formula & space group & functional & mean atomic volume [Å³/atom] & measured \\
\hline
hexagonal yttrium orthoaluminate & - & DFT (PBE) & 12 & volume 12.34 Å³/atom (diffraction) \\
orthorhombic B2 Gd1 Pr1 Re1 & #62 & PBE+U & 20 & - \\
Ta3Al5 & Pmmm & DFT (PBE) & 16 & - \\
rock-salt InN & Fm-3m & PW91 & 13 & InN (P63mc): volume 15.39 Å³/atom (diffraction) \\